According to HSE, trigonal TiSnVS6 [P-31c, No. 163] has a maximum local spin moment of 1.415 μB.
According to HSE, tetragonal RbMnSb [P4/nmm, No. 129] (at the lattice parameters of RbMnAs) (remark: doubtful: this method may have relaxed the cell to another structure than the given one) has a maximum local spin moment of 4.148 μB. As measured, unstrained RbMnSb (P4/nmm) has an ordered moment of 4.22 μB (powder, for Mn, 9.9 K, neutron diffraction).
According to TPSSh, ludlamite (H8Fe3P2O12) has a maximum local spin moment of 3.665 μB. As measured, H8Fe3P2O12 (P21/c) has an ordered moment of 4.6 μB (for Fe, neutron diffraction).
At the HSE level, monoclinic TbHO2 shows a maximum local spin moment of 5.888 μB. When TbHO2 (P21/m) is measured, the ordered moment is 8.02 μB (for Tb, 4.2 K, neutron powder diffraction).
According to TASK, C6H18Cr2N12 [R-3] (at 4 GPa) has a maximum local spin moment of 3.165 μB.
At the HSE level, trigonal SrCoInO6 [P-31c, No. 163] shows a maximum local spin moment of 0.901 μB.
At the r2SCAN+D3(BJ) level, WV2S2Se4 [P3m1] (+3% shear strain between [11-20] and [1-100]) shows a maximum local spin moment of 1.089 μB, a total energy per atom referenced to zero strain of 3.445 meV per atom and a shear stress of 1.835 GPa.
At the r²SCAN level, trigonal RbNaRuF6 [P312, No. 149] shows a maximum local spin moment of 1.334 μB.
According to BEEF-vdW, monoclinic CrMn2I6 [C2/m, No. 12] has a maximum local spin moment of 4.420 μB.
At the r²SCAN level, monoclinic CoPtBr6 [C2/m, No. 12] (alternating spin-up and spin-down (010) planes) shows a maximum local spin moment of 2.565 μB.
According to PBEsol+U, rhombohedral Cd2CrAl3O8 [R-3m, No. 166] has a maximum local spin moment of 2.961 μB.
At the PBE+U level, rhombohedral PbMnO2 [R-3m, No. 166] shows a maximum local spin moment of 4.600 μB.